Computed values

Formula	Space group	Case	Functional	Remark	Largest atomic spin magnetic moment [Bohr magnetons]	lab value
Ba2MnO5SSr	No. 107	-	hybrid DFT (HSE06)	-	2.605	-
manganese mononitride	No. 139	phosphorus at the nitrogen position, 1 of 16 replaced	hybrid DFT (HSE06)	-	3.835	-
AgAsMn2Te4	No. 121	-	AM05	not the ground state	4.472	-
CsGdTe4	No. 125	-	DFT (PBEsol)	-	6.963	-
bismuth chromite	No. 62	-	SOGGA	not the ground state	2.759	BiCrO3 (C2/c): ordered moment 2.55 μB (for Cr, by neutron diffraction)
AlNaO6TaTi	No. 146	-	PBEsol0	-	0.739	-
Cs2RuF2Br4	I4/mmm	-	r2SCAN0	-	1.757	-
VRu2Si	P4/mmm	-	DFT (r2SCAN)	-	1.079	-